Calculated properties

intermetallic RhCo<sub>7</sub> (space group No. 225); PET-OMat-S (machine-learned potential); volume: 11.4 Å³ per atom
In3Te4 (space group R-3m), -0.8% uniaxial strain along [1-100]; rVV10; volume: 32.3 Å³ per atom
VPt3 (space group Pm-3m), at 6 GPa; MEAM (force field); volume: 14.1 Å³ per atom [experiment: VPt3 (Pm-3m) at ambient pressure: volume 14.49 Å³/atom (diffraction)]
Zn2SnC2 (space group Imm2); r²SCAN+rVV10; volume: 15.4 Å³ per atom